Calculated properties

compound; symmetry; method; volume [Å³/atom]; experiment
YRu6As4; P-6m2; DFT-r2SCAN; 15; -
ZnCu2Ba; #166; DFT-r2SCAN; 22; -
Ba2Pt6AlP; R-3m; DFT-r2SCAN; 21; -
KNiPu2S4; Cmcm; DFT-r2SCAN; 23; -
C2H8N4O3; P21/c; r²SCAN+rVV10; 8; volume 8.65 Å³/atom (293 K, diffraction)
CdCu2GeSe2S2; #5; DFT-r2SCAN; 21; -
Tl2SiSeS2; #2; r²SCAN+rVV10; 27; -
LaCaSi; #62; DFT-r2SCAN; 29; -
CuPtMg2; #47; DFT-r2SCAN; 15; -
In3MnO6; #148; r²SCAN+U; 12; -
SnAu4Sr2Sb3; #115; r²SCAN+rVV10; 25; -
Ag2CuUCl8; P2/m; r²SCAN+rVV10; 24; -
Rb3O2F2; #71; DFT-r2SCAN; 22; -
BiSn2La5; #140; DFT-r2SCAN; 34; -
FeY4Ge8; #25; DFT-r2SCAN; 21; -
La3NiAg; C2/m; DFT-r2SCAN; 28; -
Pb2SrRb2S4; #12; r²SCAN+rVV10; 31; -
IrNi2B; #63; DFT-r2SCAN; 10; -
Ga4Pd3RhCa2; #115; DFT-r2SCAN; 19; -
CmFePO; #129; DFT-r2SCAN; 16; -
Zn5Cu3La2; #115; DFT-r2SCAN; 18; -
HgPbTl2O2; #11; r²SCAN+rVV10; 24; -
RbCuHfTe3; P21/m; r²SCAN+rVV10; 31; -
Co2Fe3Ti4; #164; DFT-r2SCAN; 13; -
ZnPd2Ba4; #8; DFT-r2SCAN; 38; -
Cs3B13H16; #195; DFT-r2SCAN; 15; -
CuIrNbMg; #216; DFT-r2SCAN; 15; -
Ni8Hf3Mg; #160; DFT-r2SCAN; 13; -
AuCu6Si2; #12; DFT-r2SCAN; 13; -
Au7Mn; #225; DFT-r2SCAN; 17; -
PuCa3Te4; #123; r²SCAN+rVV10; 32; -
LaAuC2O6; #15; DFT-r2SCAN; 14; -